r2SCAN run on L12 LaPb3 in Pm-3m finished: density = 10.43 g/cm³, energy above competing phases = -18 meV/atom, cohesive energy = 3.65 eV/atom, states at Fermi level = 0.74 per eV per atom
the Bethe-Salpeter equation (on r2SCAN's bands, from G0W0's gap) run on potassium metaborate in #167, gap: G0W0 finished: calculated photon energy of the first bright exciton (counted from G0W0's gap) = 7.00 eV
PBEsol run on PtTiO4 in I41md finished: net magnetic moment = 0.00 μB/atom
Boltzmann equation in PET-MAD, on a structure that the potential relaxed and DFT didn't run on CsZn3PI4 in #156, temperature: 300 finished: mean width of the phonons, as a share of their frequency, at 300 K by the Boltzmann equation in a learned potential = 11.5 %
PBE run on yttrium monotelluride in #194 finished: volume = 29.7 Å³/atom; vs measured: YTe (Fm-3m): volume 28.30 Å³/atom (diffraction)
HSE06 run on yttrium(III) bromide in #148 finished: calculated band gap = 4.96 eV
r2SCAN run on aluminium selenide in #9 finished: mean electron effective mass = 0.26 m_e
r2SCAN run on aluminium arsenate in #65 finished: density = 5.13 g/cm³, energy above competing phases = 10 meV/atom, cohesive energy = 5.14 eV/atom; vs measured: AlAsO4 (trigonal, P3121): density 3.25 g/cm³ (298 K)
r2SCAN+rVV10 run on CsSn2Cl5 in #46 finished: formation energy = -1.55 eV/atom
r2SCAN run on NaLi(BF4)2 in #51 finished: net magnetic moment = 0.00 μB/atom
G0W0@r2SCAN (with r2SCAN's spin-orbit coupling added) run on CsSnI2Cl in #26 finished: calculated least direct gap by G0W0 with spin-orbit coupling = 1.77 eV, calculated excess of the least direct gap over the band gap by G0W0 with spin-orbit coupling = 0.00 eV
r2SCAN+rVV10 run on CaBi2Br2 in R-3m finished: density = 5.73 g/cm³, energy above competing phases = 47 meV/atom, cohesive energy = 3.38 eV/atom